Computed values

DD-r²SCANH with spin-orbit coupling gives GaMg2CuS4 in I-4 an energy by which the lowest direct gap exceeds the band gap with the DD-r2SCANH functional of 0.00 eV.

r2SCAN predicts that CoFe4 in I4/mmm has a density of 8.12 g/cm^3, a formation energy ΔE_cp relative to the most competing phases of -6 meV per atom, an atomisation energy per atom of 4.79 eV/atom and a density of states at the Fermi level of 0.41 per eV per atom.

r2SCAN gives Sr7Cu16CrO24 in Cm a G-modulus of 49 GPa and a Young's modulus E of 126 GPa.

r2SCAN gives Zn2Tm in Imma a G-modulus of 51 GPa and a Young's modulus E of 127 GPa.

r²SCAN+rVV10 gives CdAg2SiTe2S2 in C2 a K_0 of 49 GPa.

r2SCAN gives neutral V_O in cubic spinel zinc gallium oxide a change in total supercell magnetisation on introducing a vacancy of 0.00 Bohr magnetons.

r2SCAN gives a neutral O vacancy in Cu2As2O7 in C2/c (O-rich) a formation energy of 1.9 eV.

r2SCAN gives the (11-2) surface of GaCd2CuS4 in Cm an E_surf of 0.4 J/m^2.

r2SCAN gives cubic perovskite caesium magnesium fluoride (anion: F) a reaction energy for hydrolysis to HF of 0.45 eV per H₂O.

HSE06, as a correction to r²SCAN+rVV10 gives the (0001) surface of SmTlTe2 in R-3m (remark: 4f levels left out) an E_vac − E_VBM (HSE06) of 3.48 eV and an electron affinity (EA) from the HSE06 hybrid functional of 2.57 eV.

r2SCAN gives Zn2RhSc3 in Cmmm a computed E_g of 0.0 eV.

r2SCAN gives the (103) surface of Zr2ScN2 in Immm (remark: on (103), nearest to Sc and Zr) a dissociation barrier of adsorbed NH3 (r2SCAN) of 0.64 eV and an E_TS for NH3 dissociation in r2SCAN of -0.241 eV.

r2SCAN gives NaCu4Al8 in I4/mmm (no spin) a density of 4.21 g/cm^3, an atomisation energy per atom of 3.67 eV/atom and a density of states at the Fermi level of 0.191 per eV per atom.

r2SCAN predicts that Eu2Pr in I4/mmm has an E_f of 0.0 eV/atom.

r2SCAN gives tetralithium diphosphate in P-1 a cell volume per atom of 11 A^3/atom. Experimentally, Li4P2O7 (P21/c) has a volume of 10.96 Å³/atom (diffraction).

r2SCAN gives the (20-1) surface of TlMg8 in C2/m an E_surf of 0.6 J/m^2.

r²SCAN+rVV10 predicts that SnZrO4 in P2/c has an E_f of -2.8 eV/atom.

r2SCAN predicts that Mg6Ge2Si in Immm has a density of 2.76 g/cm^3, a formation energy ΔE_cp relative to the most competing phases of 0 meV per atom and an atomisation energy per atom of 2.83 eV/atom.

NEVPT2 predicts that ordered Mg0.6Hg0.4Se in I-4m2 has a position of the ⁴A_2(⁴F) → ⁴T_1(⁴F) band of Co²⁺ of 0.709 eV and a Co²⁺ ⁴A_2 → ⁴T_1(P) transition energy of 2.28 eV.

r2SCAN gives tantalum dinitride in Pcca a cell volume per atom of 10 A^3/atom.

r2SCAN predicts that SnTiO4 in I41md has a density of 5.66 g/cm^3, a formation energy ΔE_cp relative to the most competing phases of 49 meV per atom and an atomisation energy per atom of 5.77 eV/atom.

r2SCAN gives Mn2Ta Laves phase an E_f of -0.1 eV/atom. Experiment gives it a formation enthalpy of -43 kJ/mol, or -0.15 eV per atom (give or take 0.026, by direct synthesis calorimetry).

r2SCAN gives Pd6Te in R-3m a degree of elongation of the equilibrium particle shape of 1, a flatness of the equilibrium crystal shape of 1.099, a surface energy weighted by Wulff facet area fractions of 1.16 J/m^2, a formation energy ΔE_f for a 5 nm crystallite of 0.010 eV/atom and an equilibrium morphology sphericity of 0.95.

r2SCAN gives the (010) surface of MnBa2O3 in C2/c an E_surf of 0.6 J/m^2.

DD-r²SCANH with spin-orbit coupling predicts that icosahedral boron arsenide (B6As) has a computed E_g of 3.6 eV. Experiment gives it a band gap of 3.47 eV (0 K, photoluminescence at 8-294 K).

r²SCAN+rVV10 predicts that the (310) surface of AgCdInS3 in C2221 has an E_surf of 0.6 J/m^2.

r2SCAN predicts that AuCaGe in Pnma has a cell volume per atom of 21 A^3/atom. When it is measured, the volume is 20.76 Å³/atom (diffraction).

PBEsol gives Zn2Cu4Y in I4/mmm a density of 7.94 g/cm^3, a formation energy ΔE_cp relative to the most competing phases of 14 meV per atom and a density of states at the Fermi level of 0.46 per eV per atom.

r²SCAN+rVV10 predicts that Ca2Sn2As3P in C2 has a density of 4.23 g/cm^3, a formation energy ΔE_cp relative to the most competing phases of 138 meV per atom and an atomisation energy per atom of 3.62 eV/atom.

the study of adsorption in HSE06+D4 (starting from r²SCAN's structures) gives the (110) surface of NbCaO4 in P-1 an OH adsorption energy (HSE06+D4) of 0.77 eV.

derived from HSE06, and from the study of doping limits (r²SCAN+rVV10, against HSE06's band edges) gives ZnMgSi2P4 in I-4 a Fermi energy range ΔE_F between the two doping limits of 1.64 eV.

PBEsol gives the (113) surface of InPd5As in P4/mmm an E_surf of 1.5 J/m^2.